Calculated properties

| formula | symmetry | system | functional | remark | result | lab value |
|---|---|---|---|---|---|---|
| PdCu2Cd2 | R-3m | - | PBEsol | - | density of states N(E) averaged over approximately EF ± 0.2 eV 0.305 states/eV per atom; elastic stiffness constant C11 187.5 GPa; elastic stiffness constant C12 107.2 GPa; elastic stiffness constant C13 89.74 GPa; elastic stiffness constant C33 171.4 GPa; elastic stiffness constant C44 14.65 GPa | - |
| Mn2Fe3Co2Pt | C2/m | under uniaxial strain of +3.6% in the [001] direction | vdW-DF2 | - | density of states N(E) averaged over approximately EF ± 0.2 eV 0.853 states/eV per atom; DOS spin polarization near EF 5.01 %; maximum local spin moment 2.904 Bohr magnetons | - |
| V3Pd | Pm-3m | - | WC | - | density of states N(E) averaged over approximately EF ± 0.2 eV 1.662 states/eV per atom; average Fermi velocity 2.691 10⁵ m/s | - |
| BeCu3S4 | P-43m | - | r2SCAN+D3(BJ) | - | density of states N(E) averaged over approximately EF ± 0.2 eV 0.522 states/eV per atom | - |
| CoNi5 | P4/mmm | +1.5% biaxial strain in the (001) plane | AM05 | - | density of states N(E) averaged over approximately EF ± 0.2 eV 1.450 states/eV per atom; DOS spin polarization near EF -76.78 %; maximum local spin moment 1.636 Bohr magnetons | - |
| Hf4BP3 | Pm-3m | - | MS1 | - | density of states N(E) averaged over approximately EF ± 0.2 eV 0.338 states/eV per atom | - |
| UCoGa5 | P4/mmm | biaxially strained by +0.5% in the (001) plane | HSE06 | - | density of states N(E) averaged over approximately EF ± 0.2 eV 0.309 states/eV per atom; strain energy 0.563 meV/atom; mean in-plane normal stress in the tension-positive convention 1.073 GPa | - |
| Ti2Ge | I4/mcm | - | HSE06 | - | density of states N(E) averaged over approximately EF ± 0.2 eV 0.373 states/eV per atom; GH 95.82 GPa; Hill-averaged Young's modulus 236.1 GPa; elastic stiffness constant C11 262.4 GPa; elastic stiffness constant C12 94.08 GPa; elastic stiffness constant C13 76.91 GPa | - |
| Pd6AuCu | P4/mmm | - | r2SCAN+SOC | doubtful | density of states N(E) averaged over approximately EF ± 0.2 eV 1.014 states/eV per atom | - |
| Pd5Ag2As | I4/mmm | biaxially strained by -1.5% in the (110) plane | r2SCAN-L | - | density of states N(E) averaged over approximately EF ± 0.2 eV 0.480 states/eV per atom | - |
| TbPtC2 | Amm2 | - | PBEsol | - | density of states N(E) averaged over approximately EF ± 0.2 eV 1.904 states/eV per atom; average Fermi velocity 0.689 10⁵ m/s; DOS spin polarization near EF -89.99 %; maximum local spin moment 5.740 Bohr magnetons | - |
| Pb2CdH6 | I4/mmm | - | HSE06 | - | density of states N(E) averaged over approximately EF ± 0.2 eV 0.061 states/eV per atom | - |
| Sc2Ir2Zn | Immm | - | SG4 | - | density of states N(E) averaged over approximately EF ± 0.2 eV 0.536 states/eV per atom | - |
| La2Pt4InSi3 | P-4m2 | +2% biaxial strain in the (001) plane, other dimensions held | PBEsol | - | density of states N(E) averaged over approximately EF ± 0.2 eV 0.514 states/eV per atom; strain energy 13.89 meV/atom; mean in-plane normal stress in the tension-positive convention 5.533 GPa | - |
| CrNi6Sb | P4/mmm | under uniaxial strain of +1.6% in the [110] direction | PBEsol | - | density of states N(E) averaged over approximately EF ± 0.2 eV 1.033 states/eV per atom; DOS spin polarization near EF 52.46 %; maximum local spin moment 1.974 Bohr magnetons; strain energy 2.119 meV/atom; tension-positive uniaxial stress 3.452 GPa | - |
| W3Pt | Pm-3n | at the lattice parameters of Nb3Pt | PBEsol | - | density of states N(E) averaged over approximately EF ± 0.2 eV 0.998 states/eV per atom; GH 80.35 GPa; Hill-averaged Young's modulus 214.7 GPa; elastic stiffness constant C11 441.0 GPa; elastic stiffness constant C12 107.2 GPa; elastic stiffness constant C44 46.88 GPa | - |
| Zr3AlP | Cmcm | - | SOGGA11 | - | density of states N(E) averaged over approximately EF ± 0.2 eV 0.796 states/eV per atom | - |
| Fe2AgAl3 | P4/mmm | - | PBEsol+SOC | - | density of states N(E) averaged over approximately EF ± 0.2 eV 0.774 states/eV per atom; maximum local spin moment 0.412 Bohr magnetons; maximum on-site orbital magnetic moment (absolute value) 0.023 Bohr magnetons | - |
| NbMoPtNi | Pmmm | - | MS-PBEl | - | density of states N(E) averaged over approximately EF ± 0.2 eV 0.782 states/eV per atom; average Fermi velocity 3.750 10⁵ m/s | - |
| B1 neptunium monosulfide | - | biaxially strained by +0.8% in the (001) plane | HSE12s | doubtful: the cells may be in different spin or electronic states, so their differences needn't come from the stated change | density of states N(E) averaged over approximately EF ± 0.2 eV 1.057 states/eV per atom; DOS spin polarization near EF 63.26 %; maximum local spin moment 3.587 Bohr magnetons; strain energy -25.41 meV/atom; mean in-plane normal stress in the tension-positive convention 0.187 GPa | unstrained NpS (Fm-3m): ordered moment 0.9 μB (for Np) |
| K2WF6 | P-62m | - | PBEsol+U | - | density of states N(E) averaged over approximately EF ± 0.2 eV 1.020 states/eV per atom | - |
| Co4Fe3Ni | P-4m2 | external pressure of 3 GPa | MS-PBEl | - | density of states N(E) averaged over approximately EF ± 0.2 eV 0.613 states/eV per atom; DOS spin polarization near EF -53.84 %; maximum local spin moment 2.728 Bohr magnetons | - |
| Ti2WCu6 | P6/mmm | at 4.5 GPa | r2SCAN | - | density of states N(E) averaged over approximately EF ± 0.2 eV 0.334 states/eV per atom | - |
| ScHf3C2S2 | P3m1 | - | HSE06 | - | density of states N(E) averaged over approximately EF ± 0.2 eV 0.245 states/eV per atom | - |